First-principles data

Compound  Space group  Case  Theory  Remark  Result  observed
Ga2Ca2O5  Ima2  Pb_Ca, 1 in 8  HSEsol  -  computed largest gap near E_F 3.777 eV; computed HOMO-LUMO gap 3.777 eV  -
Pb6S2SeTe3  C2/m  V_S (q = 0), 36-atom cell  M08-HX  doubtful  computed largest gap near E_F 2.242 eV  -
RuK2F2Cl4  C2/m  H_i (q = 0), 36-atom cell  hybrid DFT (HSE06)  -  computed largest gap near E_F 1.727 eV; computed HOMO-LUMO gap 1.727 eV; total magnetization of the cell 9 μ_B; largest atomic spin magnetic moment 1.385 μ_B  -
V2Si2O7  C2/m  B_Si, 1 in 6  r2SCAN0  doubtful: the cell isn't fully relaxed  computed largest gap near E_F 1.450 eV; computed HOMO-LUMO gap 1.370 eV; total magnetization of the cell 11 μ_B; largest atomic spin magnetic moment 1.673 μ_B  -
alpha-Cu3V2O8  P-1  Nb substituting for V, 1 in 4  PBEsol0  -  computed largest gap near E_F 3.502 eV; computed HOMO-LUMO gap 3.502 eV; total magnetization of the cell 6 μ_B; largest atomic spin magnetic moment 0.771 μ_B  undoped Cu3V2O8 (P-1): band gap 2.18 eV (powder, diffuse reflectance)
rhombohedral perovskite lanthanum gallium oxide  -  Ge_Ga, 1 in 6  DFT (r2SCAN)  -  computed largest gap near E_F 3.162 eV; computed HOMO-LUMO gap 0.000 eV  undoped LaGaO3 (Pnma): band gap 4.4 eV
Al2CaB2O7  R32  -  HISS  -  computed largest gap near E_F 7.473 eV; computed HOMO-LUMO gap 7.473 eV  -
MoWS3Se  P-3m1  P_Se, 1 in 6  HSE06+D3(BJ)  doubtful  computed largest gap near E_F 1.123 eV; total magnetization of the cell 0.499 μ_B; largest atomic spin magnetic moment 0.153 μ_B  -
AlGa3N2P2  Amm2  -  hybrid DFT (HSE06)  -  computed largest gap near E_F 0.377 eV; computed HOMO-LUMO gap 0.377 eV  -
VMg3O4  Pm-3m  Vac_V (q = 0), 32-atom cell  hybrid DFT (HSE06)  doubtful  computed largest gap near E_F 1.546 eV  -
AlGaS3  R32  Sb_S (site 1 of 2), 1 in 24  hybrid DFT (HSE06)  -  computed largest gap near E_F 0.807 eV; computed HOMO-LUMO gap 0.807 eV; total magnetization of the cell 1 μ_B; largest atomic spin magnetic moment 0.261 μ_B  -
CdI2-type hafnium(IV) sulfide  -  Zn_Hf, 1 in 9  DFT-LDA  doubtful: the moment doesn't fit the electron count, so bands are partly filled on this k-mesh  computed largest gap near E_F 0.887 eV; computed HOMO-LUMO gap 0.000 eV  undoped HfS2 (1T octahedral layered, P-3m1): band gap 1.96 eV
Zn4HgSTe4  Cm  Zn_i (q = 0), 30-atom cell  PBE0  -  computed largest gap near E_F 1.497 eV; computed HOMO-LUMO gap 1.497 eV  -
Sb2Se2Te  R3m  Na_Sb (next to 6 Se), 1 in 14  hybrid DFT (HSE06)  -  computed largest gap near E_F 0.642 eV; computed HOMO-LUMO gap 0.000 eV  -
Al4Ga2InN7  R3m  V_N (q = 0) (site 4 of 7), 42-atom cell  DSH  -  computed largest gap near E_F 1.357 eV; computed HOMO-LUMO gap 0.815 eV; total magnetization of the cell 1 μ_B; largest atomic spin magnetic moment 0.081 μ_B  -
Cs3MgH5  I4/mcm  -  vdW-DF2  -  computed largest gap near E_F 2.605 eV; computed HOMO-LUMO gap 2.605 eV  -